PBEsol gives KIrSe2 (space group R-3m) (on the lattice of KIrS2) an elastic Debye temperature of 285.6 K.

r2SCAN predicts that B1 InN has a lattice constant a of 4.655 Å, a density of 8.482 g/cm³ and a mean distance to the nearest neighbour of 2.328 Å. In experiments on InN (wurtzite, P63mc), the density is 6810 kg/m³ (300 K).

r2SCAN gives gamma-O<sub>5</sub>Ti<sub>3</sub> a volume of 11 Å³ per atom. In the lab, it shows a volume of 10.68 Å³/atom (300 K, diffraction).

r2SCAN gives hexagonal GaMgPt (space group P6<sub>3</sub>/mmc) a density of 9.905 g/cm³, a mean distance to the nearest neighbour of 2.654 Å, a lattice constant a of 4.369 Å, a lattice constant c of 5.865 Å and a shortest distance from Pt to another atom of 2.522 Å.

r2SCAN gives rhombohedral C<sub>7</sub>Si<sub>4</sub>Ti<sub>3</sub> (space group R3m) a hole mass (harmonic mean over directions) of 0.746 m_e.

PET-OMAD-S (machine-learned potential) predicts that trigonal Ga<sub>5</sub>InP<sub>4</sub>Sb<sub>2</sub> (space group P3m1) has a volume of 24 Å³ per atom.

PBEsol predicts that Cd5SnS5Se (space group Pm) has a density of 6.187 g/cm³, a mean distance to the nearest neighbour of 2.699 Å, a lattice constant a of 6.700 Å, a lattice constant b of 3.885 Å, a lattice constant c of 9.487 Å and a β of the conventional cell of 90.20 °.

PBEsol gives tetragonal PbTe<sub>4</sub>Zn<sub>3</sub> (space group I-42m) (remark: doubtful) a mean electronic relative permittivity of 10.04 and a long-wavelength refractive index (mean over directions) of 3.168.

TASK predicts that rhombohedral BrNTi (space group R-3m) ((0001)-plane biaxial strain: +0.75%) has a calculated band gap of 1.1 eV.

r2SCAN gives tetragonal NbP<sub>2</sub>Ti<sub>3</sub> (space group I4mm) a volume of 15 Å³ per atom.

AM05+SOC predicts that MnNi2As (space group P4/mmm) has a net moment of 0.0 μB per atom.

r2SCAN gives tetragonal KLaO<sub>6</sub>SnZr (space group I-4) ((110)-plane biaxial strain: +2%) a volume of 14 Å³ per atom.

r2SCAN predicts that hexagonal Hg<sub>4</sub>MgS<sub>5</sub> (space group P6<sub>3</sub>mc) (remark: doubtful: two programs disagree under PBEsol) has an energy of formation of -0.5 eV per atom.

PBEsol predicts that cubic BiInTi<sub>6</sub> (space group Pm-3) has a density of states within about 0.2 eV of the Fermi level of 1.621 states/eV per atom, a shear modulus (Hill average) of 31.79 GPa, a Young's modulus (Hill average) of 87.50 GPa, an elastic constant C11 of 208.6 GPa, an elastic constant C12 of 72.72 GPa and an elastic constant C44 of 18.06 GPa.

PBEsol+SOC gives cubic SSiSr<sub>3</sub> (space group Pm-3m) a volume of 34 Å³ per atom.

PET-OMAD-S+D3(BJ) (machine-learned potential) predicts that trigonal AlPSSi (space group P3m1) has a bulk modulus of 48 GPa.

HISS predicts that tetragonal AlMn<sub>2</sub>Zn (space group P4/mmm) (remark: doubtful) has a bulk modulus of 78 GPa.

r²SCAN+rVV10 predicts that trigonal AsB<sub>2</sub>N (space group P3m1) has a density of 3.826 g/cm³, a mean distance to the nearest neighbour of 1.893 Å, a lattice constant a of 2.574 Å, a lattice constant c of 25.09 Å and a mean distance from the As site to its first shell of neighbours of 2.374 Å.

SevenNet-0+D3(BJ) (machine-learned potential) gives monoclinic C<sub>26</sub>H<sub>16</sub>Se<sub>2</sub> (space group P2/c) (remark: doubtful: it relaxed to a cell whose proportions differ from the given one's by over 8%) an energy of formation of 0.0 eV per atom.

PET-OMat-S (machine-learned potential) predicts that orthorhombic AgI<sub>4</sub>Li<sub>3</sub> (space group Amm2) has an energy of formation of -1.1 eV per atom.

PBEsol predicts that monoclinic Cd<sub>2</sub>Co<sub>2</sub>La<sub>4</sub>Zn (space group Pm) ((001)-plane biaxial strain: -1.5%) has a volume of 23 Å³ per atom.

HSE06 gives Sn2ZnO3 (space group P21/m) (remark: doubtful: it includes the strain energy of another functional's geometry) an energy of formation of -1.2 eV per atom.

PBEsol predicts that rhombohedral Fe<sub>9</sub>LuY<sub>2</sub> (space group R-3m) has a density of 8.430 g/cm³, a mean distance to the nearest neighbour of 2.511 Å, a lattice constant a of 4.951 Å, a lattice constant c of 23.81 Å and a mean distance from the Lu site to its 20 nearest neighbours of 3.073 Å.

PBEsol predicts that tetragonal Al<sub>3</sub>Mn<sub>5</sub> (space group I4/mcm) has a net moment of 1.3 μB per atom.